optB88-vdW predicts that trigonal Ga3Cu2 in P-3m1 (+2.25% uniaxial strain along [0001]) has an average volume per atom of 16.2 Å³ per atom.
MACE-MPA-0 (machine-learned potential) gives hexagonal Al2CuAgO4 in P-6m2 an average volume per atom of 10.9 Å³ per atom.
HSE gives tetragonal Ag4Zr in I4/m an average volume per atom of 18.2 Å³ per atom.
HSE predicts that monoclinic FeTe5 in C2/m (remark: doubtful) has an average volume per atom of 30.6 Å³ per atom.
GGA-PBEsol predicts that orthorhombic ZnMgSeTe in I212121 (at 8 GPa) has an average volume per atom of 24.0 Å³ per atom.
PET-OMAD-S (machine-learned potential) predicts that orthorhombic Hf3CN2 in Immm has an average volume per atom of 11.7 Å³ per atom.
GGA-PBEsol predicts that Ba4SrTe5 in R-3m (+3.6% uniaxial strain along [0001]) has an average volume per atom of 41.1 Å³ per atom.
HSEsol gives rhombohedral P4Te3 in R-3m an average volume per atom of 21.7 Å³ per atom.
r²SCAN predicts that tetragonal CdPb6S7 in I4/mmm has an average volume per atom of 26.0 Å³ per atom.
LDA gives tetragonal CdPb4S3Se2 in I4mm an average volume per atom of 24.6 Å³ per atom.
HSE predicts that rhombohedral OsThH6 in R-3m (at 6 GPa) has an average volume per atom of 8.1 Å³ per atom.
GGA-PBEsol gives Ba2MgSeO6 in Fm-3m an average volume per atom of 12.5 Å³ per atom.
r²SCAN gives rhombohedral NbLiO3 in R3c (-1% biaxial strain in the (0001) plane) an average volume per atom of 10.4 Å³ per atom. As measured, unstrained NbLiO3 (R3c) has a volume of 10.62 Å³/atom (diffraction).
OFR2 gives hexagonal NiTaSi in P-6m2 an average volume per atom of 13.3 Å³ per atom.
EAM (force field) predicts that hexagonal Cu2Pt in P-62m has an average volume per atom of 12.3 Å³ per atom.
r2SCAN+SOC gives hexagonal ZrWC2 in P-6 an average volume per atom of 12.2 Å³ per atom.